When SnSi2CO8 (P-4m2) is calculated with SevenNet-0 (machine-learned potential), the volume is 17.5 Å³ per atom. We ran PBE on β-NaS (P63/mmc) (at 2 GPa) and found that its volume is 21.1 Å³ per atom. In experiments on NaS (R-3m) at ambient pressure, the volume is 26.23 Å³/atom (diffraction). When TaNbCN (P3m1) (at 7.5 GPa) is calculated with PW91, the volume is 10.8 Å³ per atom. We ran PBE on aluminum tantalate (AlTaO4) (R-3m) and found that its volume is 9.7 Å³ per atom. Measurements on AlTaO4 (C2/m) find a volume of 11.73 Å³/atom (diffraction).